First-principles data

WMo6 in Fmmm, no. 69, (001) plane strained biaxially by +2.25%, remaining dimensions unchanged; DFT-PBE; DOS within ~0.2 eV of EF 0.572 states/eV per atom
TaSTe in P-6m2; r2SCAN+rVV10; DOS within ~0.2 eV of EF 1.101 states/eV per atom
Ge3S2Se4 in P3m1, no. 156; DFT (LDA) (remark: doubtful); DOS within ~0.2 eV of EF 0.196 states/eV per atom
titanium monosulphide in P-6m2, no. 187, +1% axial strain in the [0001] direction; GFN1-xTB (tight binding); DOS within ~0.2 eV of EF 1.971 states/eV per atom; average Fermi velocity 0.627 10⁵ m/s; strain-induced change in total energy 0.306 meV/atom; uniaxial stress (+ tensile, − compressive) 1.294 GPa
Ag3Sb in P-6m2, no. 187, under biaxial strain of -2% in the (0001) plane; vdW-DF2 (remark: doubtful); DOS within ~0.2 eV of EF 0.366 states/eV per atom; average Fermi velocity 9.520 10⁵ m/s
Ga2NAs in P3m1, no. 156, at 5 gigapascals; LAK; DOS within ~0.2 eV of EF 0.105 states/eV per atom
Cu3Au-type Pt3Sn; LAK; DOS within ~0.2 eV of EF 0.272 states/eV per atom; average Fermi velocity 3.097 10⁵ m/s
Ta2CrC3 in Immm, no. 71; DFT-PBEsol; DOS within ~0.2 eV of EF 0.379 states/eV per atom; spin polarization near EF 19.01 %; largest local magnetic moment (spin contribution) 2.031 Bohr magnetons
PdAuAg6 in P4/mmm, no. 123, under biaxial strain of -0.8% in the (001) plane; DFT-r2SCAN; DOS within ~0.2 eV of EF 0.213 states/eV per atom; strain-induced change in total energy 0.493 meV/atom; mean in-plane stress σ∥ (positive = tensile) -0.751 GPa
Mo3FeN4 in P2/m, no. 10, +3% axial strain in the [010] direction; DFT-PBEsol; DOS within ~0.2 eV of EF 0.594 states/eV per atom; spin polarization near EF 1.53 %; largest local magnetic moment (spin contribution) 2.512 Bohr magnetons
Zr5AlSiC3 in R3m, no. 160; DFT-r2SCAN; DOS within ~0.2 eV of EF 0.319 states/eV per atom
Ru2CoRh in Pmm2, no. 25; DFT-PBEsol (remark: not the ground state); DOS within ~0.2 eV of EF 1.180 states/eV per atom; average Fermi velocity 3.418 10⁵ m/s; spin polarization near EF 4.98 %; largest local magnetic moment (spin contribution) 0.920 Bohr magnetons; direction-averaged Drude plasma frequency 6.342 eV; bulk resistivity × MFP, directional mean 5.320 10⁻¹⁶ Ω m²
NbMoS4 in P-6m2, no. 187; DFT-r2SCAN; DOS within ~0.2 eV of EF 0.418 states/eV per atom
LaZrBr2, 2D slab, +2.4% in-plane biaxial strain; DFT (LDA); DOS within ~0.2 eV of EF 1.243 states/eV per atom
FeNi2 in I4/mmm, no. 139; DFT-PBEsol; DOS within ~0.2 eV of EF 0.836 states/eV per atom; average Fermi velocity 3.599 10⁵ m/s; spin polarization near EF -49.38 %; largest local magnetic moment (spin contribution) 2.533 Bohr magnetons
Pt3Fe in Pm-3m, no. 221, in the Ni3Fe lattice; DFT-PBE; DOS within ~0.2 eV of EF 1.084 states/eV per atom; average Fermi velocity 3.736 10⁵ m/s; spin polarization near EF -30.88 %; Hill shear modulus 269.4 GPa; E_VRH 727.1 GPa; elastic stiffness c11 1026 GPa
KLaCrO3 in Imm2; DFT-PBEsol (remark: not the ground state); DOS within ~0.2 eV of EF 0.389 states/eV per atom; spin polarization near EF 60.40 %; largest local magnetic moment (spin contribution) 2.190 Bohr magnetons
Zr4C3N in Pm-3m, no. 221, in the Ti4C3N lattice; LDA (VWN) (remark: doubtful); DOS within ~0.2 eV of EF 0.168 states/eV per atom
CuCdSb in F-43m; DFT-PBEsol; DOS within ~0.2 eV of EF 0.310 states/eV per atom; average Fermi velocity 8.687 10⁵ m/s
TaZr3Si3Ge in Pm, no. 6; rSCAN (remark: doubtful: the cells may differ in a second way, such as a distortion that only some of them made, so their differences needn't come from the stated change); DOS within ~0.2 eV of EF 0.376 states/eV per atom
TiCo in P4/nmm, no. 129; DFT-PBE; DOS within ~0.2 eV of EF 1.026 states/eV per atom; average Fermi velocity 2.214 10⁵ m/s; spin polarization near EF -28.89 %; largest local magnetic moment (spin contribution) 1.273 Bohr magnetons
Cs2LiAsI6 in P4/mmm, no. 123; DFT-r2SCAN; DOS within ~0.2 eV of EF 0.348 states/eV per atom
GeSi3C in Cm, no. 8, under biaxial strain of +2% in the (001) plane; DFT-PBEsol; DOS within ~0.2 eV of EF 0.046 states/eV per atom; strain-induced change in total energy 8.777 meV/atom; mean in-plane stress σ∥ (positive = tensile) 4.198 GPa
NbWAlC in P-6m2, no. 187, at 8 gigapascals; DFT-PBEsol; DOS within ~0.2 eV of EF 0.359 states/eV per atom
PtAuCuAl in Pmmm, at 9 GPa; DFT-PBE; DOS within ~0.2 eV of EF 0.347 states/eV per atom
ZnPb3 in Fm-3m, no. 225; DFT-PBE; DOS within ~0.2 eV of EF 0.490 states/eV per atom; average Fermi velocity 10.01 10⁵ m/s
CaMnBi2 in P4/nmm, +1.5% shear strain between [110] and [001]; DFT-r2SCAN (remark: not the ground state); DOS within ~0.2 eV of EF 0.527 states/eV per atom; spin polarization near EF -24.77 %; largest local magnetic moment (spin contribution) 4.139 Bohr magnetons; vs measured: unstrained CaMnBi2 (P4/nmm): ordered moment = 3.73 μB (for Mn, 10 K, neutron powder diffraction)
PbSiGe2 in P3m1, no. 156, under biaxial strain of +1% in the (0001) plane; DFT-PBEsol; DOS within ~0.2 eV of EF 0.204 states/eV per atom; mean in-plane stress σ∥ (positive = tensile) 1.163 GPa
CdAc4HgGe2 in R-3m; optB86b-vdW; DOS within ~0.2 eV of EF 1.000 states/eV per atom
TaCo2 in Fd-3m, no. 227; DFT-PBE; DOS within ~0.2 eV of EF 1.490 states/eV per atom
YTiO3 in P6_3/mmc, no. 194; DFT-PBEsol; DOS within ~0.2 eV of EF 0.487 states/eV per atom; spin polarization near EF 44.28 %; largest local magnetic moment (spin contribution) 0.183 Bohr magnetons; vs measured: YTiO3 (Pnma): ordered moment = 0.77 μB (powder, for Ti, low temperature, neutron diffraction)
copper dichloride in P-3m1, no. 164; DFT (LDA); DOS within ~0.2 eV of EF 1.184 states/eV per atom; average Fermi velocity 1.379 10⁵ m/s; spin polarization near EF -87.81 %; largest local magnetic moment (spin contribution) 0.497 Bohr magnetons; vs measured: CuCl2 (C2/m): ordered moment = 0.5 μB (for Cu, at 2 K, by neutron diffraction, on a powder)